Simulation summary

zinc-blende InAs (space group F-43m) by r2SCAN+rVV10 => energy of formation -0.4 eV per atom [experiment: formation enthalpy -58.6 kJ/mol (298 K)]
NbW3C3N (space group Pmm2) by DFT (r2SCAN) => energy of formation -0.4 eV per atom
indium(III) phosphide by r2SCANh => energy of formation -0.4 eV per atom [experiment: formation enthalpy -75 kJ/mol (298 K, thermochemical tables)]
Ga7N6 (space group R3m) by DFT (r2SCAN) => energy of formation -0.6 eV per atom